Calculated properties

chalcopyrite-type N2NaP
functional: derived from diffusion Monte Carlo on cohesion (with LDA's fixed nodes) and from the RPA on formation and cohesion (on r²SCAN's orbitals)
shortfall of the RPA's cohesive energy: 0.16 eV per atom

monoclinic AuGaSe2 [Cc]
functional: the RPA on the volume (on r²SCAN's orbitals)
volume by the RPA: 23.95 Å³ per atom

rhombohedral AlB2BiO6 [R-3]
functional: AFQMC on cohesion (with the RPA's size correction)
cohesive energy by AFQMC: 6.00 eV per atom
share of the cohesive energy that comes from correlation: 34.3 %

orthorhombic Ba2H6Pt [Cmce]
functional: an optimally tuned hybrid (PBE-based)
tuned share of exact exchange at short range: 26.4 %
spread of the Wannier function that it's tuned on: 2.74 Å²

orthorhombic BaO3 [Aea2]
functional: DFT-HSE06
theoretical band gap: 4.49 eV

Ba4MgSi2N6 [Fddd]
functional: derived from diffusion Monte Carlo on cohesion (with LDA's fixed nodes) and from the RPA on formation and cohesion (on r²SCAN's orbitals)
shortfall of the RPA's cohesive energy: 0.12 eV per atom

hexagonal AsCaCu [P63/mmc]
functional: r²SCAN+rVV10
magnetic moment: 0.00 μB per atom

orthorhombic S2Si [Ibam]
functional: DFT-r2SCAN
shear modulus: 6 GPa
Young's modulus: 16 GPa

tetragonal GaHf4Ni(310) slab [P4/mcc]
functional: DFT-r2SCAN
surface energy: 2.04 J/m²

tetragonal F6Rb3Y [I4/mmm]
functional: diffusion Monte Carlo on cohesion (with LDA's fixed nodes, against r²SCAN)
correction by diffusion Monte Carlo to the cohesive energy: 0.07 eV per atom

monoclinic N2SiSr [P21/c]
functional: r²SCAN+rVV10
density: 4.38 g/cm³
energy above competing phases: -93 meV/atom
cohesive energy: 5.55 eV/atom

cubic AsPPt [P213]
functional: DFT-r2SCAN
theoretical band gap: 0.81 eV

orthorhombic CoHfSi [Pnma]
functional: PBEsol+DMFT at 600 K with a fixed double counting, paramagnetic
paramagnet's gap by DMFT: 0.0 eV
mass enhancement by DMFT: 1.25
electronic heat capacity coefficient γ by DMFT, per formula unit: 7.1 mJ/(mol K²)
largest instantaneous local moment along one axis by DMFT: 1.41 μB
paramagnet's largest lasting local moment along one axis by DMFT: 0.20 μB

TaRe [Pm-3m]
functional: the RPA on formation and cohesion (on r²SCAN's orbitals)
cohesive energy by the RPA: 8.44 eV per atom
formation energy by the RPA: -0.469 eV per atom

hexagonal Fe3Ir(10-11) slab [P-6m2]
functional: DFT-r2SCAN
surface energy: 2.09 J/m²

tetragonal CdP4Si2Zn [I-4]
functional: DFT-HSE06
theoretical least direct gap: 2.12 eV
density: 3.69 g/cm³
energy above competing phases: 11 meV/atom

wurtzite BP [P63mc]
functional: DFT-r2SCAN
volume: 11.7 Å³ per atom
observed: BP (F-43m): volume = 11.77 Å³/atom (diffraction)

rhombohedral B2GeNiO6 [R-3]
functional: r²SCAN+U
bulk modulus: 193 GPa

tetragonal InPd8(411) slab [I4/mmm]
functional: DFT-r2SCAN
surface energy: 1.63 J/m²

monoclinic C2Tb2Te [C2/c]
functional: DFT-r2SCAN
volume: 20.3 Å³ per atom

tetragonal Ba2MgO7Si2 [P-421m]
functional: DFT-HSE06
theoretical least direct gap: 6.37 eV

hexagonal As2HoMgNi2 [P63/mmc]
functional: DFT-r2SCAN
density: 7.63 g/cm³
energy above competing phases: 31 meV/atom
states at Fermi level: 0.40 per eV per atom

tetragonal Hf4NbScSi4 [P4/m]
functional: DFT-r2SCAN
largest atomic moment: 0.15 μB
magnetisation: 0.05 T
size of the spin polarisation at Fermi level: 6 %

monoclinic Bi2Pd2Sr(103) slab [P21/m]
functional: DFT-r2SCAN
work function: 3.83 eV